Calculated properties

Co3Ni5Si3Ge (Pm)
functional: GFN1-xTB (tight binding)
lowest ω_opt(Γ) (< 0 if imaginary): 59.58 cm-1

Cd4 Hg3 Se1 Te6 (R3m, no. 160)
functional: Stillinger-Weber (force field)
lowest ω_opt(Γ) (< 0 if imaginary): 19.09 cm-1

Mg3 Se4 Zn1 (P3m1, no. 156)
functional: DFT-LDA
lowest ω_opt(Γ) (< 0 if imaginary): 35.84 cm-1
average high-frequency dielectric constant: 5.375
direction-averaged n(0): 2.318

NaO4I (I41/a), +2.4% uniaxial strain along [110], other dimensions held
functional: CHGNet 0.3.0 (machine-learned potential)
lowest ω_opt(Γ) (< 0 if imaginary): 75.26 cm-1

As3 Ga1 In1 Y1 (C2/m, no. 12)
functional: PET-OMat-S (machine-learned potential)
lowest ω_opt(Γ) (< 0 if imaginary): -95.00 cm-1

Mo1 Se4 W1 (P-6m2, no. 187), (0001) biaxial strain, ε_∥ = +1.5%, ε_⊥ = 0
functional: PET-OMat-S+D3(BJ) (machine-learned potential)
lowest ω_opt(Γ) (< 0 if imaginary): 22.05 cm-1

CuZnS2 (P3m1)
functional: DFT (PBE)
lowest ω_opt(Γ) (< 0 if imaginary): 61.86 cm-1

Ba1 O3 Ti1 (Amm2, no. 38), under biaxial strain of -0.8% in the (001) plane
functional: DFT (PBEsol)
lowest ω_opt(Γ) (< 0 if imaginary): 97.09 cm-1
average high-frequency dielectric constant: 6.045
direction-averaged n(0): 2.459
experimental value: unstrained Ba1 O3 Ti1 (orthorhombic, Amm2): refractive index = 2.395 (at 589 nm, least principal value); unstrained Ba1 O3 Ti1 (tetragonal perovskite, P4mm): electronic permittivity = 5.3 (single crystal, ellipsometry)

wurtzite MgS (P63mc)
functional: DFT (PBEsol)
lowest ω_opt(Γ) (< 0 if imaginary): 85.13 cm-1
average high-frequency dielectric constant: 4.139
direction-averaged n(0): 2.034
birefringence Δn (n_e − n_o): 0.029
experimental value: MgS (Fm-3m): refractive index = 2.271 (at 589 nm, 298 K); MgS (rock salt, Fm-3m): electronic permittivity = 5.1

Al1 Hf3 Nb1 Si3 (Pm, no. 6)
functional: PET-OMAD-S (machine-learned potential)
lowest ω_opt(Γ) (< 0 if imaginary): 98.45 cm-1

A-type Y2O3, (11-20) biaxial strain, ε_∥ = +3%, ε_⊥ = 0
functional: DFT (PBEsol)
lowest ω_opt(Γ) (< 0 if imaginary): 127.5 cm-1
average high-frequency dielectric constant: 4.474
experimental value: unstrained Y2O3 (Ia-3): electronic permittivity = 3.64

Ag1 Cu1 Se1 (Cmcm, no. 63)
functional: DFT (PBEsol)
lowest ω_opt(Γ) (< 0 if imaginary): 24.35 cm-1

tetragonal rutile SnO2, (110) biaxial strain, ε_∥ = +2.4%, ε_⊥ = 0
functional: r2SCAN+D3(BJ)
lowest ω_opt(Γ) (< 0 if imaginary): 141.9 cm-1

GeSi7 (P-4m2), -1% biaxial strain in the (001) plane
functional: PET-MAD-S 1.6 (machine-learned potential)
lowest ω_opt(Γ) (< 0 if imaginary): 108.1 cm-1

Ge1 O8 Si1 Zr2 (Cmm2, no. 35)
functional: SevenNet-l3i5 (machine-learned potential)
lowest ω_opt(Γ) (< 0 if imaginary): 101.0 cm-1

Co6 Ni1 Pt1 (P-6m2, no. 187)
functional: SevenNet-l3i5 (machine-learned potential)
lowest ω_opt(Γ) (< 0 if imaginary): 44.96 cm-1

In4 S1 Se1 Te2 (P3m1, no. 156)
functional: PBE+D3(BJ)
lowest ω_opt(Γ) (< 0 if imaginary): 22.44 cm-1

C2 In2 Mn3 Re3 (P-4m2, no. 115)
functional: PET-OMat-S (machine-learned potential)
remark: not the ground state
lowest ω_opt(Γ) (< 0 if imaginary): 70.74 cm-1

HfW5CN5 (P3m1)
functional: MACE-MPA-0 (machine-learned potential)
lowest ω_opt(Γ) (< 0 if imaginary): 54.54 cm-1

Ca3 N1 Sb1 (Pm-3m, no. 221), uniaxial strain ε = -1% along [110]
functional: DFT (PBEsol)
lowest ω_opt(Γ) (< 0 if imaginary): 106.3 cm-1

Hf1 S1 Se1 (P3m1, no. 156), under biaxial strain of +1% in the (0001) plane
functional: PBE+D3(BJ)
lowest ω_opt(Γ) (< 0 if imaginary): 108.1 cm-1

fluorite-type CoSi2 (Fm-3m, no. 225), uniaxial strain ε = +3% along [111]
functional: PET-OMat-S (machine-learned potential)
lowest ω_opt(Γ) (< 0 if imaginary): 297.2 cm-1

γ-MgH2, under biaxial strain of -2% in the (001) plane
functional: DFT (PBE)
lowest ω_opt(Γ) (< 0 if imaginary): 185.7 cm-1
average high-frequency dielectric constant: 4.045
direction-averaged n(0): 2.011
experimental value: unstrained MgH2 (P42/mnm): refractive index = 1.96 (at 589 nm, greatest principal value)

Mg4 S2 Te3 Zn1 (R3m, no. 160)
functional: PET-OMat-S (machine-learned potential)
lowest ω_opt(Γ) (< 0 if imaginary): 28.23 cm-1

As1 K1 Mg1 (P4/nmm, no. 129)
functional: DFT (PBEsol)
lowest ω_opt(Γ) (< 0 if imaginary): 99.39 cm-1

Bi1 O6 Pb1 Sb1 (P312, no. 149)
functional: DFT (PBE)
lowest ω_opt(Γ) (< 0 if imaginary): 68.65 cm-1

O4 Ta1 Ti1 (I-4m2, no. 119)
functional: SevenNet-0 (machine-learned potential)
lowest ω_opt(Γ) (< 0 if imaginary): 82.79 cm-1

Ca1 Hf2 O6 Sn1 (Amm2, no. 38)
functional: SevenNet-0+D3(BJ) (machine-learned potential)
lowest ω_opt(Γ) (< 0 if imaginary): -89.57 cm-1

C2 Fe3 Ga2 V3 (P-4m2, no. 115)
functional: MACE-MPA-0 (machine-learned potential)
lowest ω_opt(Γ) (< 0 if imaginary): 72.34 cm-1

Co1 Cu7 In4 (P-3m1, no. 164)
functional: PET-OMat-S (machine-learned potential)
lowest ω_opt(Γ) (< 0 if imaginary): 23.57 cm-1

GaAlN2 (R3m), +3% biaxial strain in the (11-20) plane
functional: DFT-LDA
lowest ω_opt(Γ) (< 0 if imaginary): 179.9 cm-1

O5 Ta2 (Cmmm, no. 65), relaxed from Cmmm
functional: r2SCAN meta-GGA
lowest ω_opt(Γ) (< 0 if imaginary): -35.16 cm-1
average high-frequency dielectric constant: 4.885
experimental value: O5 Ta2 (phase not stated): electronic permittivity = 4.84 (refractive index squared)